DFT results

1. monoclinic Cs3NdSm2Te6 (cesium neodymium samarium telluride) in #12: r²SCAN+rVV10 ΔHf -1.68 eV/atom
2. monoclinic EuS2C2N2 in #15: DFT (r2SCAN) μ_Eu 6.77 μ_B
3. CsZnRuF6 in Imma: DFT (r2SCAN) mean atomic volume 16.0 A^3/atom
4. Ca2Rh3AuSn4 in P-4m2: DFT (r2SCAN) ΔHf -0.58 eV/atom
5. tetragonal KSbF6 in #132: r²SCAN shifted to the HSE06 gap absorption threshold for vertical transitions at α = 1 μm⁻¹ 8.03 eV, computed onset–gap separation (E_onset − E_gap) 0.32 eV, absorption threshold for vertical transitions at α = 10 μm⁻¹ 8.46 eV, direct absorption coefficient at 589 nm 0.00 per μm, ideal solar cell efficiency for a 0.5 μm thick absorber with direct absorption only 0.0 %
6. PdPtZnGa in F-43m: DFT (r2SCAN) 450 nm reflectance 34 %, 550 nm reflectance 52 %, 633 nm reflectance 70 %, 650 nm reflectance 73 %
7. orthorhombic La3SbP2 in #71: r²SCAN+rVV10 ΔHf -1.67 eV/atom
8. monoclinic Ba-Ag-Al compound Ba2AgAl2 in #15: DFT (r2SCAN) ΔHf -0.23 eV/atom
9. orthorhombic Sc-Co-In compound Sc3Co2In3 in #71: DFT (r2SCAN) mean atomic volume 19.0 A^3/atom
10. hexagonal Sc-Au-Sn compound ScAuSn in #186: DFT (r2SCAN) mean atomic volume 21.5 A^3/atom; vs experiment: ScAuSn (F-43m): volume = 22.04 Å³/atom (diffraction)
11. Ba3Mg2Ag4Zn2 in P-3m1: DFT (r2SCAN) Ag–Zn nearest-neighbor distance 2.71 Å, Mg–Ag nearest-neighbor distance 2.75 Å, Ba–Ag nearest-neighbor distance 3.44 Å
12. ScZr2Ag in P4mm: DFT (r2SCAN) average QTAIM charge of Sc 1.21 e, average QTAIM charge of Zr 0.06 e, average QTAIM charge of Ag -1.33 e